Q: What does rev-vdW-DF2 give for ZnGa2SiO6 in P-6m2?
A: The mean atomic volume is 11 Å^3/atom.

Q: What does PET-OMat-S (machine-learned potential) give for CoPd2CuSn4 in P3m1, #156?
A: The mean atomic volume is 19 Å^3/atom.

Q: What does MACE-MPA-0 (machine-learned potential) give for Au4Cu4Ge in I4/mmm, #139?
A: The mean atomic volume is 15 Å^3/atom.

Task: estimate the HSE06 result for MgCd2ZnTe4 in R3m, #160 (ordered R3m structure with 30% unlike-atom pairs).
Answer: mean atomic volume 33 Å^3/atom

Q: What does PBEsol give for Mn7Pd9 in I4/mmm, #139 (at 9 GPa) (remark: not the ground state)?
A: The mean atomic volume is 14 Å^3/atom.

Q: What does r2SCAN+D3(BJ) give for InGa5Te3Se3 in Cm (-0.5% biaxial strain in the (001) plane)?
A: The mean atomic volume is 28 Å^3/atom.

Task: estimate the r2SCAN result for Hg2MgSSe2 in P-3m1, #164.
Answer: mean atomic volume 22 Å^3/atom

Task: estimate the r2SCAN+D3(BJ) result for C6H10Cl4N4Pt in P-1, #2.
Answer: mean atomic volume 12 Å^3/atom
Experimentally, C6H10Cl4N4Pt (P-1) has a volume of 12.77 Å³/atom (293 K, diffraction).